How well do first-principles methods describe C6H8FeN10O2S2 (C2/c)?

### Volume
| source | value | notes |
|---|---|---|
| r2SCAN+rVV10 | 11.97 Å³/atom | calculated |
| experiment | 12.50 Å³/atom | 173 K, diffraction |